[DFT (LDA)] Mg2EuCu9 (space group P63/mmc): maximum local spin moment = 6.466 μB
[DFT-r2SCAN] hexagonal gadolinia (space group P3̄m1): maximum local spin moment = 6.750 μB
[PBE+U] Hf₂TiVO₈ (space group Cm), uniaxially strained by -2.25% along [001]: maximum local spin moment = 1.055 μB
[DFT-r2SCAN] nickel(II) bromide (space group R3̄m): maximum local spin moment = 1.542 μB [experiment: ordered moment 2 μB (for Ni)]
[DFT-PBEsol] MgMnTe₂ (space group Cm), uniaxially strained by +0.75% along [001]: maximum local spin moment = 4.135 μB, E(ε) − E(0) = 0.197 meV atom⁻¹, stress along the uniaxial loading direction (positive for tension) = 0.279 GPa
[PBE+U] spinel MnIn₂O₄, -0.75% equibiaxial strain in (001): maximum local spin moment = 4.693 μB
[DFT-PBE] V₇Co₆B₂C₆ (space group P6/m): maximum local spin moment = 2.070 μB
[DFT-HSE06] CoFeTiO₅ (space group Cm) (remark: doubtful: the run may have ended in a false, metastable or unconverged electronic or spin state): maximum local spin moment = 0.893 μB
[DFT-PBEsol] Na5MnO5 (space group C2/c), spins ferromagnetic: maximum local spin moment = 1.793 μB
[DFT-PBEsol] MnCrTi₂O₆ (space group R3) (remark: not the ground state): maximum local spin moment = 4.081 μB
[AM05] NiHfO₃ (space group R3̄), lattice fixed to that of NiTiO₃: maximum local spin moment = 1.525 μB
[vdW-DF-C09] NiBrI (space group R3m), +4.5% equibiaxial strain in (0001): maximum local spin moment = 1.288 μB
[DFT-PBEsol] MgCd₃Mn₄O₈ (space group P3m1) (remark: not the ground state): maximum local spin moment = 4.313 μB
[DFT-PBE] Ruddlesden–Popper potassium tetrafluoronickelate: maximum local spin moment = 1.593 μB [experiment: ordered moment 2 μB (K2NiF4 type, for Ni)]
[rSCAN] Mn₂SeSO₈ (space group Amm2), magnetic ordering: ferromagnetic: maximum local spin moment = 4.476 μB
[PBE+U] Fe4O3F5 (space group Cmcm): maximum local spin moment = 4.300 μB